First-principles data

1. KFeTi₃O₈ [Cm]: PBE+U cell volume per atom 12.1 Å³ per atom
2. Sr2ZrSnO6 [I4/m]: DFT-PBE electron effective mass 0.49 m_e
3. cerium tritelluride (CeTe₃), 2D sheet, strained +2% along both in-plane axes: r²SCAN+rVV10 magnetic moment per atom 0.19 μB/atom
4. HfSiO4 [P-6m2], -1% biaxial strain in the (10-10) plane: DFT-PBEsol lowest q = 0 optical phonon frequency ν_opt (minus sign if imaginary) -53.31 cm⁻¹, direction-averaged optical dielectric constant 2.263, directionally averaged long-wavelength refractive index 1.504; vs experimental value: unstrained HfSiO4 (phase not stated): electronic permittivity = 3.8
5. La₂ZnSiO₆ [P4/mmm]: DFT-PBE theoretical minimum direct band gap 2.524 eV
6. Bi [Im-3m]: PET-OMat-S (machine-learned potential) cell volume per atom 32.5 Å³ per atom; vs experimental value: Bi (R-3m): volume = 35.38 Å³/atom (diffraction)
7. Ge3C [P-4m2], +2% uniaxial strain along [100]: GFN1-xTB (tight binding) average DOS within approximately ±0.2 eV of the Fermi level 0.069 states/eV per atom, strain energy E_s 2.786 meV per atom, tension-positive uniaxial stress 2.379 GPa
8. WMoS₄ [R3m], biaxially strained by +1.5% in the (0001) plane: PET-OMat-S+D3(BJ) (machine-learned potential) cell volume per atom 17.9 Å³ per atom